CHGNet 0.3.0 (machine-learned potential) predicts that LaNi (space group Cmcm, orthorhombic) ((001) biaxial strain, ε = +1%) has an atomic volume of 23.1 A^3/atom. PET-OMAD-S+D3(BJ) (machine-learned potential) gives ScSF (space group P4/nmm, tetragonal) an atomic volume of 13.0 A^3/atom. HSE gives Ni4InSn2Sb (space group Pmm2) an atomic volume of 16.1 A^3/atom. GGA-PBEsol gives CrPt3 (space group I4/mmm, tetragonal) (FM ordering) an atomic volume of 14.4 A^3/atom. In experiments on CrPt3 (Pm-3m), the volume is 14.52 Å³/atom (diffraction). PET-OMat-S (machine-learned potential) predicts that Zr8Ir5RhFe2 (space group Cm, monoclinic) has an atomic volume of 18.0 A^3/atom. OFR2 predicts that FeRh2Al3 (space group P4/mmm, tetragonal) has an atomic volume of 12.5 A^3/atom. MACE-MPA-0 (machine-learned potential) predicts that lead metatantalate (PbTa2O6) (space group P4/mmm, tetragonal) has an atomic volume of 14.3 A^3/atom. GGA-PBEsol predicts that BaMoS4 (space group I41/a, tetragonal) ((001) biaxial strain, ε = +1.6%) has an atomic volume of 27.7 A^3/atom. HSE gives CoIr2Pd3 (space group R32, rhombohedral) (remark: doubtful: the cell isn't fully relaxed) an atomic volume of 14.4 A^3/atom. PET-MAD-S 1.6 (machine-learned potential) predicts that Sc2In2P3F3 (space group C2, monoclinic) ([010] axis strained uniaxially by +1.5%) has an atomic volume of 20.5 A^3/atom. EAM (force field) gives FeCo2Ni2Pt (space group Cm) an atomic volume of 11.4 A^3/atom. HSE12s predicts that ZrV5 (space group Cmmm, orthorhombic) (remark: doubtful: it relaxed to a cell whose proportions differ from the given one's by over 8%) has an atomic volume of 14.7 A^3/atom.